First-principles data

At the r2SCAN+rVV10 level, Si$_{7}$C (P-43m, no. 215) shows a density ρ of 2.51 g/cm^3, an E$_{compound}$ − E$_{competing}$ phases of 259 meV/atom, an E$_{coh}$ per atom of 5.00 eV/atom and a density of states at the Fermi energy of 0.03 per eV per atom.
According to DFT (r2SCAN), CdHg$_{2}$Te$_{2}$Se (Cmc2$_{1}$, no. 36) has an energy cost of the most favourable interchange of two atoms of different species of 0.06 eV.
At the an estimate of Ce³⁺'s light (PBEsol ΔSCF and a learned potential's force constants, scaled to measurement) level, Y$_{3}$Si$_{6}$N$_{11}$ (P4bm, no. 100) shows an est. Ce(III) 5d-to-4f transition energy in emission of 1.96 eV.
According to r2SCAN+rVV10, the NaCl-type indium monoarsenide (100) surface has a surface energy σ of 0.59 J m-2. Experimentally, InAs (F-43m) has a surface energy of 0.43 J/m² (single crystal, (110) face, indentation).
According to DFT (r2SCAN), the Pd$_{8}$Co (110) surface (I4/mmm, no. 139) has a surface energy σ of 1.68 J m-2.
At the DFT (r2SCAN) level, Au$_{4}$Pd$_{7}$Ce (P-1, no. 2) shows a net magnetic moment μ of 0.00 μB/atom.
According to DFT (r2SCAN), the half-Heusler RhThSb (110) surface has a surface energy σ of 1.18 J m-2.
According to DFT (r2SCAN), Co$_{10}$Mn$_{4}$CrSi$_{5}$ (R-3m, no. 166) has a maximum magnetic moment on an individual atom of 3.10 μ_B, a net magnetization of 1.28 T, an abs((N_↑ − N_↓)/(N_↑ + N_↓)) at E$_{F}$ of 100 % and a ferromagnetic stabilization energy relative to the lowest competing magnetic order of 37 meV per magnetic atom.